| Formula | Space group | Case | Theory | Calculated Eg (direct) [eV] | expt. |
|---|---|---|---|---|---|
| chalcopyrite AgAlSe2 | I-42d | -1.5% biaxial strain in the (110) plane | HSE06@PBE | 2.153 | unstrained AgAlSe2 (I-42d): band gap = 2.55 eV |
| Pb3TiZr2O9 | Cmmm | - | WC | 2.521 | - |
| SrPbZrTiO6 | Pmm2 | lattice parameters set to BaSrZrTiO6 values | PBE | 2.772 | - |
| rock-salt strontium sulfide | - | - | PBEsol+D3(BJ) | 2.680 | smallest direct gap = 4.83 eV (NaCl structure, 2 K, at X) |
| zinc-blende GaN | F-43m | - | HSE06 | 2.833 | band gap = 3.27 eV (zinc-blende, approximate value) |
| zinc-blende ZnS | - | +1.5% biaxial strain in (110), no Poisson relaxation | PBEsol+D3(BJ) | 2.233 | unstrained ZnS (sphalerite, F-43m): band gap = 3.6 eV |
| HZO (HfZrO4) | P-4m2 | - | GW (G0W0 from LDA) | 6.129 | - |
| Pb2SSe | - | 2D form | PBEsol | 1.410 | - |